Calculations on aluminum phosphate (space group P4$_{2}$/m, #84) with DFT-r2SCAN yield an ion-clamped dielectric constant (r²SCAN) of 2.12. Experiment gives AlPO4 (P3221) an electronic permittivity of 2.32 (in the basal plane, optical value quoted from Weber's handbook).